First-principles data

- Fe8Co7Ni (P4/mmm, no. 123), -0.5% biaxial strain in the (001) plane: GGA-PBE lattice constant a 2.833 Å, lattice constant c 22.88 Å, density 8.301 g/cm³, mean distance to the nearest neighbour 2.459 Å, shortest distance from Co to its first shell of neighbours 2.449 Å, longest distance from Co to its first shell of neighbours 2.463 Å
- Ta2Nb3N5 (P-6m2), -0.8% biaxial strain in the (0001) plane: GGA-PBEsol lattice constant a 2.907 Å, lattice constant c 14.36 Å, density 11.22 g/cm³, mean distance to the nearest neighbour 2.207 Å, shortest distance from Nb to its first shell of neighbours 2.207 Å, longest distance from Nb to its first shell of neighbours 2.214 Å
- TlTaS3 (Pnma, no. 62), +0.75% uniaxial strain along [100]: r²SCAN lattice constant a 9.395 Å, lattice constant b 3.522 Å, lattice constant c 14.39 Å, density 6.717 g/cm³, mean distance to the nearest neighbour 2.512 Å, shortest distance from S to its first shell of neighbours 2.240 Å; vs measured: TlTaS3 (Pnma): a = 9.228, b = 3.503, c = 14.209 Å (diffraction, on the paper's own axes)
- ordered In0.5Ga0.5P (Pmn2_1, no. 31), -0.75% biaxial strain in the (001) plane: GGA-PBE lattice constant a 4.014 Å, lattice constant b 8.066 Å, lattice constant c 5.765 Å, density 4.386 g/cm³, mean distance to the nearest neighbour 2.421 Å, shortest distance from In to its first shell of neighbours 2.542 Å